First-principles data

Crystal & Space group & Method & Remark & Result & experiment \\
\hline
Lu₂NBi & P4/nmm, #129 & GGA-PBEsol & - & C44 20.97 GPa; ν_VRH 0.361 & - \\
SrNbB₄ & P6/mmm, #191 & PET-OMat-S (machine-learned potential) & - & C44 156.8 GPa; ν_VRH 0.163; polycrystalline longitudinal sound velocity 8.524 km s⁻¹; v_t (polycrystal) 5.407 km s⁻¹; θ_D^el 790.1 K & - \\
Pd₃Cd & Pm-3m, #221 & BEEF-vdW & - & C44 55.06 GPa; ν_VRH 0.381; polycrystalline longitudinal sound velocity 3.904 km s⁻¹; v_t (polycrystal) 1.713 km s⁻¹; θ_D^el 224.5 K & - \\
Hf₄AuIn₃ & I4/mmm, #139 & PET-OMat-S (machine-learned potential) & - & C44 71.31 GPa; ν_VRH 0.327; polycrystalline longitudinal sound velocity 3.582 km s⁻¹; v_t (polycrystal) 1.818 km s⁻¹; θ_D^el 219.9 K & - \\
TaMoCo₆ & I4mm, #107 & SevenNet-0 (machine-learned potential) & - & C44 86.70 GPa; ν_VRH 0.386; polycrystalline longitudinal sound velocity 5.422 km s⁻¹; v_t (polycrystal) 2.333 km s⁻¹; θ_D^el 343.8 K & - \\
Al₅As₂Sb₃ & R-3m, #166 & PET-OMAD-S (machine-learned potential) & - & C44 41.89 GPa; ν_VRH 0.304; polycrystalline longitudinal sound velocity 4.563 km s⁻¹; v_t (polycrystal) 2.423 km s⁻¹; θ_D^el 292.8 K & - \\
Ga₂B₂P₃Sb & R3m, #160 & PET-MAD-S 1.6 (machine-learned potential) & - & C44 58.68 GPa; ν_VRH 0.221; empirically predicted hardness H_V 10.51 GPa; polycrystalline longitudinal sound velocity 6.593 km s⁻¹; v_t (polycrystal) 3.945 km s⁻¹; θ_D^el 501.1 K & - \\
ZrPd & P4/nmm & PET-MAD-S 1.6 (machine-learned potential) & - & C44 47.17 GPa; ν_VRH 0.331; polycrystalline longitudinal sound velocity 4.078 km s⁻¹; v_t (polycrystal) 2.050 km s⁻¹; θ_D^el 256.8 K & - \\
TiNb5C3 & R3 & PET-OMat-S (machine-learned potential) & - & C44 58.35 GPa; ν_VRH 0.326; polycrystalline longitudinal sound velocity 6.527 km s⁻¹; v_t (polycrystal) 3.319 km s⁻¹; θ_D^el 458.3 K & - \\
WAu₄ & I4/m, #87 & PET-OMat-S (machine-learned potential) & - & C44 32.52 GPa; ν_VRH 0.448; polycrystalline longitudinal sound velocity 3.166 km s⁻¹; v_t (polycrystal) 0.974 km s⁻¹; θ_D^el 127.3 K & - \\
CoNiCu & P4/nmm & EAM (force field) & - & C44 99.84 GPa; ν_VRH 0.302; polycrystalline longitudinal sound velocity 5.166 km s⁻¹; v_t (polycrystal) 2.753 km s⁻¹; θ_D^el 408.0 K & - \\
Ti5In4Al & P4/mmm & MACE-MPA-0 (machine-learned potential) & - & C44 85.92 GPa; ν_VRH 0.266; polycrystalline longitudinal sound velocity 5.172 km s⁻¹; v_t (polycrystal) 2.921 km s⁻¹; θ_D^el 366.0 K & - \\
Co4ZnSi3 & R3 & SevenNet-l3i5 (machine-learned potential) & - & C44 74.89 GPa; ν_VRH 0.326; polycrystalline longitudinal sound velocity 6.557 km s⁻¹; v_t (polycrystal) 3.332 km s⁻¹; θ_D^el 496.2 K & - \\
FeNi₃S₄ & P-43m, #215 & GGA-PBEsol & - & C44 23.01 GPa; highest spin moment of any atom 0.647 Bohr magnetons; ν_VRH 0.280; polycrystalline longitudinal sound velocity 4.455 km s⁻¹; v_t (polycrystal) 2.464 km s⁻¹; θ_D^el 324.4 K & - \\
ZrCo₂Sb₂ & P-3m1, #164 & MACE-MPA-0 (machine-learned potential) & - & C44 13.10 GPa; ν_VRH 0.432; polycrystalline longitudinal sound velocity 4.056 km s⁻¹; v_t (polycrystal) 1.407 km s⁻¹; θ_D^el 179.3 K & - \\
ScMn₃Au₁₂ & P4/mmm, #123 & MACE-MPA-0 (machine-learned potential) & not the ground state & C44 34.46 GPa; ν_VRH 0.402; polycrystalline longitudinal sound velocity 3.161 km s⁻¹; v_t (polycrystal) 1.282 km s⁻¹; θ_D^el 165.6 K & - \\
CoB & I4₁/amd, #141 & MACE-MPA-0 (machine-learned potential) & - & C44 174.3 GPa; ν_VRH 0.298; polycrystalline longitudinal sound velocity 7.649 km s⁻¹; v_t (polycrystal) 4.103 km s⁻¹; θ_D^el 686.2 K & CoB (Pnma): Debye temperature 696 K (calorimetric, low-temperature specific heat) \\
NbAs & I4₁md, #109 & r²SCAN & - & C44 90.15 GPa; ν_VRH 0.267; polycrystalline longitudinal sound velocity 6.131 km s⁻¹; v_t (polycrystal) 3.459 km s⁻¹; θ_D^el 440.5 K & Debye temperature 450 K (Weyl semimetal phase, single crystal, calorimetric, thermal relaxation calorimetry) \\
MgTiBr₆ & R-3, #148 & SevenNet-l3i5 (machine-learned potential) & - & C44 16.17 GPa; ν_VRH 0.234; polycrystalline longitudinal sound velocity 3.087 km s⁻¹; v_t (polycrystal) 1.819 km s⁻¹; θ_D^el 196.1 K & - \\
ZrRuCuAl & F-43m, #216 & GGA-PBEsol & - & C44 68.24 GPa; ν_VRH 0.374; polycrystalline longitudinal sound velocity 5.464 km s⁻¹; v_t (polycrystal) 2.451 km s⁻¹; θ_D^el 333.1 K & - \\
Ta₂Cr & I4/mmm, #139 & SevenNet-0 (machine-learned potential) & doubtful: it relaxed to a cell whose proportions differ from the given one's by over 8% & C44 17.04 GPa; ν_VRH 0.443; polycrystalline longitudinal sound velocity 4.155 km s⁻¹; v_t (polycrystal) 1.328 km s⁻¹; θ_D^el 177.7 K & - \\
Mn₂Co₃Si & P6₃/mmc, #194 & MACE-MPA-0 (machine-learned potential) & - & C44 68.47 GPa; ν_VRH 0.278; polycrystalline longitudinal sound velocity 5.892 km s⁻¹; v_t (polycrystal) 3.265 km s⁻¹; θ_D^el 476.5 K & - \\
HfMnPt2 & P4/mmm & PET-OMat-S (machine-learned potential) & - & C44 102.5 GPa; ν_VRH 0.272; polycrystalline longitudinal sound velocity 3.963 km s⁻¹; v_t (polycrystal) 2.219 km s⁻¹; θ_D^el 292.6 K & - \\
SiSn & P6₃mc, #186 & GFN1-xTB (tight binding) & - & C44 18.81 GPa; ν_VRH 0.356; empirically predicted hardness H_V 3.054 GPa; polycrystalline longitudinal sound velocity 4.523 km s⁻¹; v_t (polycrystal) 2.136 km s⁻¹; θ_D^el 237.1 K & - \\
GeSnTe₂ & P4/mmm, #123 & GAM & - & C44 18.99 GPa; ν_VRH 0.185; polycrystalline longitudinal sound velocity 3.419 km s⁻¹; v_t (polycrystal) 2.125 km s⁻¹; θ_D^el 216.8 K & - \\
Zr₂IrCo & P4/mmm, #123 & PET-OMat-S (machine-learned potential) & - & C44 53.62 GPa; ν_VRH 0.390; polycrystalline longitudinal sound velocity 4.616 km s⁻¹; v_t (polycrystal) 1.957 km s⁻¹; θ_D^el 254.7 K & - \\
SrCa₃Cu₄ & P3m1, #156 & PET-OMat-S (machine-learned potential) & - & C44 12.37 GPa; ν_VRH 0.295; polycrystalline longitudinal sound velocity 3.773 km s⁻¹; v_t (polycrystal) 2.035 km s⁻¹; θ_D^el 223.4 K & - \\
EuMg₂Ge₂ & I4/mmm, #139 & PET-OMat-S (machine-learned potential) & - & C44 25.29 GPa; ν_VRH 0.256; polycrystalline longitudinal sound velocity 4.113 km s⁻¹; v_t (polycrystal) 2.356 km s⁻¹; θ_D^el 274.6 K & - \\
Cd₂Al₂Se₃Te₂ & P-3m1, #164 & PET-OMAD-S+D3(BJ) (machine-learned potential) & - & C44 14.67 GPa; ν_VRH 0.315 & - \\
SrBiFeSnO₆ & R3, #146 & GGA-PBEsol & not the ground state & C44 60.33 GPa; highest spin moment of any atom 3.873 Bohr magnetons; ν_VRH 0.311; polycrystalline longitudinal sound velocity 5.420 km s⁻¹; v_t (polycrystal) 2.838 km s⁻¹; θ_D^el 403.6 K & - \\
Y₃Pd₂Al₇ & R-3m, #166 & PET-MAD-S 1.6 (machine-learned potential) & - & C44 63.81 GPa; ν_VRH 0.212; polycrystalline longitudinal sound velocity 5.842 km s⁻¹; v_t (polycrystal) 3.533 km s⁻¹; θ_D^el 437.2 K & - \\
MoTi₂NbN₄ & R3m, #160 & SevenNet-0 (machine-learned potential) & - & C44 105.2 GPa; ν_VRH 0.367; polycrystalline longitudinal sound velocity 7.096 km s⁻¹; v_t (polycrystal) 3.254 km s⁻¹; θ_D^el 503.8 K & - \\